Simulation summary

With DFT-HSE06, we obtain for RbCdYCl6 [P312] a Γ-point frequency of the computational cell's topmost phonon branch of 256.8 cm⁻¹. Calculations on La2Pb2S3OCl2 [Pm] with DFT-r2SCAN yield a Γ-point frequency of the computational cell's topmost phonon branch of 427.5 cm⁻¹. Calculations on CuF2 [Cmce] with rVV10 yield a Γ-point frequency of the computational cell's topmost phonon branch of 513.7 cm⁻¹ and a largest on-site spin moment of 0.731 Bohr magnetons. In experiments on CuF2 (monoclinic distorted rutile, P21/c), the ordered moment is 0.75 μB (for Cu, neutron powder diffraction). With r2SCAN+D4, we obtain for Be4S3O [P-43m] a Γ-point frequency of the computational cell's topmost phonon branch of 717.7 cm⁻¹. With DFT-r2SCAN, we obtain for VNbBr6 [I4/mmm] a Γ-point frequency of the computational cell's topmost phonon branch of 225.9 cm⁻¹ and a largest on-site spin moment of 2.561 Bohr magnetons. Calculations on cubic MoMgSr2O6 with DFT-r2SCAN yield a Γ-point frequency of the computational cell's topmost phonon branch of 843.5 cm⁻¹. With DFT-PBEsol, we obtain for ordered K0.5Na0.5ZrO3 [Cm] a Γ-point frequency of the computational cell's topmost phonon branch of 954.3 cm⁻¹. With DFT-r2SCAN, we obtain for ZnLi2Br3Cl [Cm] a Γ-point frequency of the computational cell's topmost phonon branch of 353.9 cm⁻¹ and a mixing energy relative to Li2ZnBr4 and Li2ZnCl4 in the P-42m structure of 1.75 meV per atom.